r²SCAN predicts that La2SiO5 (lanthanum oxyorthosilicate) (space group C2/c) (+3% biaxial strain in the (001) plane) (remark: without LO-TO splitting) has a highest optical phonon frequency at Γ of 921 1/cm.
PBEsol predicts that CdBi2O4 (space group C2/m) (remark: without LO-TO splitting) has a highest optical phonon frequency at Γ of 498 1/cm.
PBEsol predicts that Sc2YGe4 (space group Immm) (on the lattice of YSc2Si4) has a bulk modulus B of 124 GPa.
r²SCAN predicts that Hf3B2N (space group P-3m1) (+1.2% uniaxial strain along [0001]) has a lattice constant a of 3.303 Å, a c of 8.376 Å, a density ρ of 11.98 g/cc, an average nearest-neighbor distance of 2.353 Å, a shortest bond length from B to its first coordination sphere of 2.380 Å and a longest B bond length in the first coordination shell of 2.384 Å.
HSE06 predicts that CuLu3GeS7 (space group P6_3) (at 2.5 GPa) has a volume of 19.0 A^3/atom.
PBEsol gives Zn2CoFe5 (space group Pbam) a net magnetic moment μ of 1.70 μ_B/atom.
PBEsol gives Mn3Sr2Sb2O2 (space group I4/mmm) (spins alternating (100) planes) an electronic density of states near the Fermi level (within about 0.4 eV) of 0.445 states/eV per atom, a largest single-site spin moment (m_max) of 3.949 μB and an energy relative to the FM-initialized state of -109.2 meV per Mn atom. In the lab, Mn3Sr2Sb2O2 (I4/mmm) shows an ordered moment of 3.4 μB (for Mn, 4 K, neutron powder diffraction).
PBEsol gives SmB5C (space group P4mm) (+1% biaxial strain in the (001) plane) a lattice constant a of 4.169 Å, a c of 3.890 Å, a density ρ of 5.314 g/cc, an average nearest-neighbor distance of 1.804 Å, a shortest bond length from C to its first coordination sphere of 1.539 Å and a longest C bond length in the first coordination shell of 1.676 Å.
r2SCAN+SOC gives ZnPt4Nb2Mg (space group R-3m) a computed bandgap of 0.00 eV.
HSE06 predicts that TiLiTl2Cl6 (space group P-3m1) has a volume of 26.9 A^3/atom.
HSEsol predicts that C6H18N8O6S2 (space group P-1) (-1.2% biaxial strain in the (001) plane) has a computed bandgap of 4.23 eV.
MACE-MPA-0 (machine-learned potential) gives Ba4TeSI2 (space group P2/m) a volume of 41.1 A^3/atom.